Simulation summary

According to r2SCAN+rVV10, Th₂CAs (Fd-3m, cubic) has a formation energy from the elements of -1.02 eV atom⁻¹.
According to r²SCAN, FeB-type TiSi has a crystallographic density Dx of 4.28 g/cc, an E_compound − E_competing phases of -45 meV/atom, a cohesive energy per atom of 5.47 eV atom⁻¹ and a density of states at the Fermi level of 0.24 per eV per atom. Experiment gives it a density of 4.34 g/cm³ (FeB type).
At the HSE06 level, corundum (Al₂O₃) shows a computed Eg^dir of 8.16 eV, a crystallographic density Dx of 4.00 g/cc and an E_compound − E_competing phases of -342 meV/atom. Experimentally, Al2O3 (R-3c) has a band gap of 9.0 eV and a density of 4 g/cm³ (hexagonal).
At the r2SCAN+U level, Cu₂SiO₄ (I4₁/amd, tetragonal) shows a total magnetic moment per atom of 0.00 μ_B/atom.